InHgO [Pmmm], at 15 GPa
functional: LAK
theoretical band gap: 0.00 eV

GeSi5 [P3m1], at a pressure of 4 GPa
functional: GW (G0W0 from PBE)
theoretical band gap: 0.92 eV

SnSiO4 [Pmn21], (100)-plane biaxial strain: +1.5%, cell clamped out of plane
functional: GGA-PBEsol
theoretical band gap: 1.66 eV

GdGa2AlO6 [R3]
functional: GGA-PBEsol
theoretical band gap: 3.23 eV

GaAlO3 [R3c], +0.75% (0001) biaxial strain
functional: LDA
theoretical band gap: 3.74 eV
expt.: GaAlO3 (alloy, R-3c): band gap = 6.45 eV (film, XPS energy-loss onset)

Sr4Bi3 [I-43d]
functional: HSE06
theoretical band gap: 0.00 eV

BaCaHf2O6 [P4/mmm], using the SrCaHf2O6 cell parameters
functional: GGA-PBE
theoretical band gap: 3.65 eV

WC2 [P6222]
functional: LDA
theoretical band gap: 0.00 eV